Sc2FeRuIn2 (Amm2) by MACE-MPA-0 (machine-learned potential) -> volume 18 Å³ per atom
Hg5S3Te2 (R3m) by GAM -> energy of formation 0.0 eV per atom
HgSb2Se2Cl2 (C2/m) by optB88-vdW (remark: without LO-TO splitting) -> top optical phonon 200 cm⁻¹
Cd4HgS5 (R3m), pressurized to 8 GPa by r2SCAN (remark: without LO-TO splitting) -> top optical phonon 339 cm⁻¹
Cs2Rb6TeSe3 (Fmm2) by HSE06 -> highest zone-centre vibration of the computed cell 100.2 cm⁻¹, energy of mixing from CsRb3Te2 and CsRb3Se2 in the P-4m2 structure 4.864 meV/atom
Zn4GeSe5 (I4) by PET-OMAD-S (machine-learned potential) -> elastic constant C44 21.60 GPa, Poisson's ratio (Hill average) 0.285, longitudinal speed of sound in a polycrystal 4.059 km/s, transverse speed of sound in a polycrystal 2.227 km/s, elastic Debye temperature 272.1 K
Na2CdZnF6 (Fm-3m) by r2SCAN -> energy of formation -2.6 eV per atom
Tl2BaSn2Te4 (C2/m), -1.5% [010] uniaxial strain by r2SCAN -> lattice constant a 18.62 Å, lattice constant b 4.418 Å, lattice constant c 9.076 Å, density 6.475 g/cm³, mean distance to the nearest neighbour 3.092 Å, shortest distance from Ba to its first shell of neighbours 3.438 Å
Cu2CdSnS2Se2 (C2) by AM05 -> volume 23 Å³ per atom
SrZrF6 (Fm-3m) by HSE06 -> theoretical band gap 9.4 eV
YTiNO2 (I2_12_12_1) by r²SCAN+D3(BJ) -> volume 11 Å³ per atom
Cu2VTeS3 (Cm), (001) plane strained biaxially by +0.75% by r²SCAN+D3(BJ) -> longest distance from Te to its first shell of neighbours 2.554 Å, strain normal to the (001) plane -0.839 %
ZrTiPd (P4/mmm) by SevenNet-l3i5 (machine-learned potential) -> bulk modulus 135 GPa
ScCu2GaO4 (P-3m1), +1.5% biaxial strain in the (0001) plane by HSE06 -> theoretical band gap 2.4 eV
Sc4Ga3N7 (R-3m) by HSE06 -> theoretical band gap 1.4 eV
ZrPtSn (F-43m) by r2SCAN -> theoretical band gap 1.1 eV
LaPd2Ga3 (P6/mmm) by BLYP -> volume 20 Å³ per atom [measured: volume = 18.29 Å³/atom (diffraction)]
Mg3Rh2PtIn3 (P-62m) by LDA -> volume 17 Å³ per atom
Cs2PdH4 (P42/mnm), +2.4% uniaxial strain along [001] by LDA -> volume 22 Å³ per atom
Ti4Pt (R-3m) by PET-MAD-S 1.6 (machine-learned potential) -> volume 16 Å³ per atom
CdIr2Sn2 (P-3m1), +3% biaxial strain in the (0001) plane by HSE06 -> volume 20 Å³ per atom
Co3GeAl2 (P4/mmm) by PBEsol -> density of states within about 0.2 eV of the Fermi level 0.486 states/eV per atom, spin polarisation near the Fermi level 39.77 %, shear modulus (Hill average) 86.89 GPa, Young's modulus (Hill average) 226.4 GPa, elastic constant C11 269.7 GPa, elastic constant C12 159.0 GPa
PtH2Br2 (Cmmm) by LDA -> energy of formation -0.2 eV per atom
MgCdZnO3 (P-3m1), -3% [0001] uniaxial strain by r²SCAN+D4 -> static permittivity 16